DFT results

Formula	Space group	System	Theory	Remark	Work function [eV]	measured
NbP2(100) slab	C2/m, no. 12	7.7 Å thick	LDA	-	4.08	-
Li2IrGa(110) slab	F-43m, no. 216	8.4 Å thick	r²SCAN	-	3.64	-
TiS(11-20) slab	P-6m2, no. 187	9.8 Å thick	BLYP	-	3.44	-
RuRh	C2/m	(001) surface, 4.6 Å film	PBE	-	4.66	-
EuO	-	(110) film, thickness ≈ 9 Å	HSE06	doubtful: this k-mesh is coarse for a metal	2.24	-
ordered W0.5Mo0.5Si2	-	(100) film, ~9 Å thick ({110} of the parent tetragonal lattice), outermost Mo replaced by Nb	r²SCAN	-	4.00	-
body-centered cubic Mo(110) slab	-	19.9 Å thick	r²SCAN	-	4.58	work function 4.95 eV ((110) face)
3R-TaS2	-	sheet, 1-layer-thick film	rev-vdW-DF2	-	6.12	TaS2 (P63/mmc): work function 5.6 eV
WMoAs2I2	-	sheet	revPBE	doubtful	2.98	-
La2Ni2I	P-6m2	(11-20) surface, 8.1 Å film	LDA	-	3.26	-
PdAs2	-	(001) film, thickness ≈ 9 Å	rVV10	-	4.98	-
3R-NbS2	R3m	sheet, 1 layer	LDA	-	6.30	-
NiMn(10-10) slab	R-3m, no. 166	3.5 Å thick	PBEsol	doubtful	4.72	-
NiSi	-	(001) film, thickness of about 11 Å, with substitution of the outermost Ni by Pd	PBEsol	-	4.59	-
dhcp Co(0001) slab	P63/mmc, no. 194	4.0 Å thick	r²SCAN	-	5.03	Co (hcp, P63/mmc): work function 5.1 eV ((0001) face, 300 K, photoemission)
Si-II(110) slab	-	11.8 Å thick	PBEsol	-	4.73	Si (Fd-3m): work function 4.7 eV (single crystal, (110) face, clean reconstructed surface)
Zn2NCl	R3m	sheet, 2 layers	LDA	doubtful: the k-mesh, or the interpolation on it, may be too coarse	4.11	-
OsRuAl4(100) slab	C2/m, no. 12	12.5 Å thick	PBEsol	-	3.09	-
Ni2GaSb(100) slab	Pmn21, no. 31	3.7 Å thick	PBEsol	-	4.51	-
FeOCl	Pmmn, no. 59	sheet, number of layers: 3	rVV10	not the ground state	6.56	-
L12 Fe3Ge(111) slab	-	4.2 Å thick	r²SCAN	-	4.64	-
WReS3Te	P21/m, no. 11	sheet, number of layers: 3	LDA	doubtful	4.89	-
AgCuIn6(110) slab	C2/m, no. 12	3.9 Å thick	PBE	-	4.02	-
ZnAg3	P63/mmc	(0001) surface, 4.6 Å film	PBEsol	doubtful	4.47	-
LiPd2Sn	-	(110) film, about 9 Å thick, with Zn for the outermost Sn	PBE	-	3.97	-
MoRu(11-20) slab	P-6m2, no. 187	8.2 Å thick	PBE	-	4.24	-
Heusler MnRh2Ge(110) slab	Fm-3m, no. 225	6.4 Å thick	r²SCAN	-	4.57	-
IrCu(11-20) slab	R-3m, no. 166	8.0 Å thick	BLYP	-	4.37	-
FeYAsS(100) slab	P4/nmm, no. 129	6.7 Å thick	PBE	-	4.65	-
Ru2Pt(010) slab	Immm, no. 71	9.6 Å thick	r²SCAN	-	4.99	-
B27 TiSi(100) slab	-	9.8 Å thick	vdW-DF-cx	-	2.75	-
AgAu2(010) slab	Immm, no. 71	4.1 Å thick	PBEsol	-	5.19	-